Computed values

- CeRu2CP (Cmcm): DFT (PBEsol) volume per atom 14.6 A^3/atom
- Mn3Co4Ga (P4/mmm): r2SCAN meta-GGA volume per atom 11.4 A^3/atom
- HfNbF6 (Fm-3m), (111) in-plane biaxial strain of -0.5%: DFT (PBEsol) volume per atom 17.5 A^3/atom
- V7Co (Pm-3): DFT (PBEsol) volume per atom 12.6 A^3/atom
- Pt4HgCu5 (P4/mmm): PET-OMat-S (machine-learned potential) volume per atom 14.4 A^3/atom
- P4S9 (P21/c): r²SCAN+D4 volume per atom 25.3 A^3/atom; vs expt.: volume 25.03 Å³/atom (diffraction)
- In4Al3P5As2 (R3m): DFT (PBEsol) volume per atom 23.9 A^3/atom
- Ni3AgCuGa3 (Pmm2), at p = 8 GPa: r2SCAN meta-GGA volume per atom 12.4 A^3/atom
- AgInTe2 (Amm2): r2SCAN meta-GGA volume per atom 34.3 A^3/atom; vs expt.: AgInTe2 (I-42d): volume 33.02 Å³/atom (diffraction)
- Ba5Sn (P4/mmm): PET-OMat-S (machine-learned potential) volume per atom 55.9 A^3/atom
- Bi3Se4 (R-3m), -2% uniaxial strain parallel to [0001]: r²SCAN+D3(BJ) volume per atom 28.8 A^3/atom; vs expt.: unstrained Bi3Se4 (R-3m): volume 29.67 Å³/atom (diffraction)
- WTiTe4 (Cmm2): r²SCAN+rVV10 volume per atom 27.0 A^3/atom
- PdCo2Pt5Ni2 (P2/m): r2SCAN meta-GGA volume per atom 13.7 A^3/atom
- AuCu2Li (I-4m2), (110) in-plane biaxial strain of +1.6%: DFT (PBEsol) volume per atom 13.4 A^3/atom
- ScNi5 (P6/mmm): CHGNet 0.3.0 (machine-learned potential) volume per atom 12.8 A^3/atom; vs expt.: volume 12.34 Å³/atom (diffraction)
- Sc2MnPt9 (I4/mmm), I4/mmm atomic arrangement with 67% mixed pairs: DFT (PBEsol) (remark: not the ground state) volume per atom 15.2 A^3/atom
- Sc3TiSn2N2 (P3m1), (0001) in-plane biaxial strain of -0.8%: DFT (PBEsol) volume per atom 15.6 A^3/atom
- LiMgNiPb (F-43m): r2SCAN meta-GGA volume per atom 16.3 A^3/atom
- MoNi2Si2 (I4/mmm): DFT (PBEsol) volume per atom 12.2 A^3/atom
- Ti2O (P42/mnm): HSE06 hybrid DFT volume per atom 12.0 A^3/atom
- BAlPSb (Fmm2): PET-OMat-S (machine-learned potential) volume per atom 19.5 A^3/atom
- SrBi2O4 (C2/m), (100) in-plane biaxial strain of -1%: MACE-MPA-0+D3(BJ) (machine-learned potential) volume per atom 18.1 A^3/atom
- TaW5Mo4 (P4/mmm), +1.5% biaxial strain in the (001) plane: DFT (PBEsol) volume per atom 16.0 A^3/atom
- PtNiAl2 (P4/mmm): MS-PBEl volume per atom 13.1 A^3/atom
- CaGeAs2 (I-42d), at 0.5 GPa: PET-OMAD-S (machine-learned potential) volume per atom 24.8 A^3/atom
- Nb6FeSb2 (P-62m): HISS volume per atom 17.7 A^3/atom
- PdIr3GeSi3 (R3): r²SCAN-L volume per atom 14.0 A^3/atom
- SrHg2InBi (C2/m), (010) in-plane biaxial strain of +1%: r2SCAN meta-GGA volume per atom 29.7 A^3/atom
- Mn4N (Pm-3m), (110) in-plane biaxial strain of -1.5%: DFT (PBEsol) (remark: doubtful) volume per atom 9.8 A^3/atom; vs expt.: unstrained Mn4N (Pm-3m): volume 11.57 Å³/atom (diffraction)
- Pd5Ni4 (C2/m): PET-OMat-S (machine-learned potential) volume per atom 13.5 A^3/atom
- SrCuO2 (Cmcm), -2% uniaxial strain parallel to [010]: HSE06 hybrid DFT volume per atom 13.8 A^3/atom
- Ti4GaC3 (P63/mmc), (0001) in-plane biaxial strain of +2%: DFT (PBEsol) volume per atom 12.0 A^3/atom